Simulation summary

ordered Hf₂Zr₀.₅Ti₀.₅N₂O₃ (Cm), pressurized to 6 GPa / PET-MAD-S 1.6 (machine-learned potential) / volume 13.2 Å³/atom
double perovskite Ba₂LuRuO₆, relaxed from R-3 / r²SCAN (remark: not the ground state) / volume 14.3 Å³/atom [observed: volume 14.15 Å³/atom (diffraction)]
La₄IrO₇ (C2/m), pressurized to 6 GPa / GGA-PBEsol / volume 14.4 Å³/atom
C28H16N2 (C2/c) / r2SCAN+D3(BJ) / volume 9.9 Å³/atom [observed: volume 10.38 Å³/atom (190 K, diffraction)]
Hf2Fe2Ir2TlGa (P-4m2) / PET-OMat-S (machine-learned potential) / volume 15.8 Å³/atom
MgHg5Te6 (P3m1), +1.5% uniaxial strain along [11-20] / SevenNet-l3i5 (machine-learned potential) / volume 36.9 Å³/atom
Y3Ir2AgIn3 (P-62m), at 2 GPa / PET-OMat-S (machine-learned potential) / volume 21.6 Å³/atom
C₆H₂Cl₂O₄ (P2₁/c), under biaxial strain of +2% in the (001) plane / HSE06+D3 / volume 12.9 Å³/atom [observed: unstrained C6H2Cl2O4 (P21/c): volume 12.31 Å³/atom (100 K, diffraction)]
potassium manganese trichloride (KMnCl₃) (Pm-3m), under biaxial strain of -2% in the (111) plane / HSE / volume 25.0 Å³/atom
strontium manganese trioxide (SrMnO₃) (R-3c), without spin polarization / GGA-PBEsol / volume 10.5 Å³/atom [observed: SrMnO3 (P63/mmc): volume 11.64 Å³/atom (diffraction)]
stannic sulfide (SnS₂) (P2₁/c) / rev-vdW-DF2 / volume 27.1 Å³/atom
Ni₂CuSn (Pmmn) / PET-OMat-S (machine-learned potential) / volume 13.3 Å³/atom [observed: Ni2CuSn (Fm-3m): volume 13.05 Å³/atom (diffraction)]